crystal & space group & method & remark & energy of formation [eV/atom] & experimental value \\
\hline
NbAg & P4/mmm & LDA & - & 0.21 & - \\
Mg4La4BiSb3O2 & Amm2, no. 38 & optPBE-vdW & - & -1.40 & - \\
Sr4CaZn & P4/mmm & HSE06 & - & -0.03 & - \\
Mg4GaSn5 & P4/mmm, no. 123 & LDA & doubtful: it includes the strain energy of another functional's geometry & -0.11 & - \\
SrPbO2 & P-3m1, no. 164 & PBEsol & - & -1.82 & - \\
ZrTiMoN3 & I4mm, no. 107 & MACE-MPA-0 (machine-learned potential) & - & -1.25 & - \\
MnIr2Al3 & P4/mmm, no. 123 & vdW-DF-cx & doubtful: it includes the strain energy of another functional's geometry & -0.72 & - \\
CoTi3Cu4 & P4mm, no. 99 & HSE06 & doubtful: it includes the strain energy of another functional's geometry & 0.10 & - \\
CuOBr & Pna21, no. 33 & LDA & doubtful: it relaxed to a cell whose proportions differ from the given one's by over 8% & -0.55 & - \\
GaTaO4 & P1, no. 1 & SOGGA & doubtful: it includes the strain energy of another functional's geometry & -2.41 & - \\
Pb2SnS2Te & I4/mmm & SCAN & doubtful: it includes the strain energy of another functional's geometry & -0.41 & - \\
Pd5AuC2 & C2, no. 5 & MACE-MPA-0 (machine-learned potential) & - & 0.33 & - \\
PbHg2Te3 & P-3m1, no. 164 & optB88-vdW & doubtful: it includes the strain energy of another functional's geometry & -0.12 & - \\
Ti3ZrO & Pm-3m, no. 221 & r2SCAN+rVV10 & - & -1.17 & - \\
Sn3Ge3STe5 & Cm & r2SCAN & - & -0.15 & - \\
monoclinic Cu2GeS3 & Cc & PBEsol & doubtful: it relaxed to a cell whose proportions differ from the given one's by over 8% & -0.37 & formation enthalpy = -213.7 kJ/mol (298 K, EMF with Cu4RbCl3I2 solid electrolyte) \\
IrNi3Cu6Al2 & P3m1, no. 156 & HSE06 & doubtful: it includes the strain energy of another functional's geometry & -0.09 & - \\
C10H12N2O4 & P-1, no. 2 & rVV10 & - & -0.43 & - \\
Be3HgSe4 & P-43m & PBEsol & - & -0.57 & - \\
CsSc5S8 & C2/m & MACE-MPA-0 (machine-learned potential) & - & -1.90 & - \\
CaLaSn4 & F-43m, no. 216 & HSE06 & - & -0.41 & - \\
Hf2TaV3C4 & P-3m1, no. 164 & optB86b-vdW & doubtful: it includes the strain energy of another functional's geometry & -0.47 & - \\
Rb2BaZn2S4 & P1, no. 1 & PET-MAD-S 1.6 (machine-learned potential) & - & -1.44 & - \\
MoPt5 & P-62m & TM & - & -0.17 & - \\